Compound  Symmetry  System  experimental value  Method  Remark  Magnetization M [Bohr magnetons per atom]
VMoS2TeSe  Pm  -  -  r²SCAN+D3(BJ)  -  0.15
PuI₃  Cmcm  atomically thin sheet, 1 layer  -  r²SCAN+D3(BJ)  -  1.25
CrSeBr  Pmmn  atomically thin sheet, 1 layer  -  rVV10  -  1.00
Pt₄Ni₃Ga  I4/mmm  (100) surface plane, 9.6 Å film  -  GGA-PBEsol  -  0.30
VCo₃Ni₃  P6₃/m  (0001) surface plane, 10.0 Å film  -  r²SCAN  doubtful  0.72
FePd₂O₆  P3̄1m  atomically thin sheet, 1 layer  -  r²SCAN  -  0.44
VMoN  P4/nmm  (100) surface, 7.2 Å film  -  r²SCAN  doubtful  0.19
Hf₂Co₆B  -  (111)-oriented film, about 9 Å thick (on the ordered crystal's own axes), with Ir for the outermost Co  -  r²SCAN  -  0.31
Cs2NaTiCl6  -  (110) film, about 11 Å thick  -  r²SCAN  -  0.10
Ni₃P  -  (001)-oriented film, about 10 Å thick, with Co for the outermost Ni  -  GGA-PBEsol  -  0.17
MoGaO₄  I4₁md  (110) surface plane, 4.6 Å film  -  HSE03  -  0.17
CoPt2Cu2  R-3m  (10-11) surface, 9.2 Å film  -  GGA-PBEsol  -  0.47
UAsS  P4/nmm  -  saturation moment per atom 0.39 μB (4.2 K, spontaneous moment from easy-axis magnetisation)  HSE  -  0.90
Cu₂ZrF₈  I422  (101) surface plane, 9.4 Å film  -  HISS  -  0.18
Hf3TaFe4  P4/mmm  -  -  GGA-PBEsol  -  0.12
MnFeCoPd  P4mm  -  -  GGA-PBEsol  -  1.66
MoRhCo₂  P3m1  (112̄0) surface plane, 4.0 Å film  -  GGA-PBEsol  -  0.94
Ru₄Rh₃Ni  P6̄m2  (112̄0) surface plane, 5.4 Å film  -  r²SCAN  -  0.51
TaCo₄Al₃  I4/mmm  (100) surface plane, 6.1 Å film  -  HSE12  -  0.63
Ti₆In₂N  -  (111)-oriented film, about 10 Å thick (on the ordered crystal's own axes), with Fe for the outermost In  -  LDA  -  0.10
CsTiTe₂  C2/c  (001) surface plane, 11.8 Å film  -  HSE  -  0.25
CoPtNi₂  I4/mmm  (100) surface plane, 3.6 Å film  -  PBEsol+SOC  -  0.94
Fe₂Ge  -  (101̄0)-oriented film, about 11 Å thick, with Pt for the outermost Fe  -  HSE12s  -  1.63
Ir₃Co₄  I4/mmm  (001) surface plane, 12.2 Å film  -  GGA-PBEsol  -  0.93